| compound | space group | case | method | result | experimental value |
|---|---|---|---|---|---|
| ZrTiS4 | P21/m | (010) surface, 3.7 Å film | DFT (PBE) | calculated direct band gap 1.488 eV | - |
| ordered GeS$_{0.5}$Se$_{0.5}$ | P2$_{1}$/m | two-dimensional crystal, 1-layer | rev-vdW-DF2 | ionization potential (IP) 4.8 eV | GeS0.5Se0.5 (alloy, Pnma): ionisation energy 5.6 eV (XPS) |
| B2 CoAl(110) slab | - | 10.0 Å thick film | DFT (PBEsol) | work function 5.0 eV | - |
| Bi$_{3}$SbSe$_{3}$Te$_{3}$ | Cm | - | DFT (PBEsol) | length of lattice vector a 19.85 angstrom; unit-cell edge length b 4.223 angstrom; cell length c 7.309 angstrom; crystallographic density D$_{x}$ 7.489 g/cc; mean nearest-neighbour (NN) spacing 2.931 angstrom; conventional-cell β 97.85 deg | - |
| Au$_{2}$BiSn | P$\bar{6}$m2 | - | DFT (PBE) | calculated E$_{gap}$ 0.0 eV | - |
| CdCl2-type NiCl2 | R-3m | sheet, 4 layers | rev-vdW-DF2 | calculated E$_{gap}$ 0.9 eV | bulk NiCl2 (R-3m): band gap 4.7 eV (single crystal, 100 K, photoconductivity) |
| Li$_{6}$O$_{2}$ClBr | P4/mmm | neutral Br vacancy ($\mathrm{V_{Br}}$), 40-atom supercell | DFT (r2SCAN) | average outward breathing displacement of the defect's nearest neighbours -0.036 angstrom; greatest distance moved by any host atom 0.051 angstrom | - |
| alpha′-FeCo | - | - | DFT (PBE) | B$_{0}$ 190 GPa | bulk modulus 188 GPa (300 K) |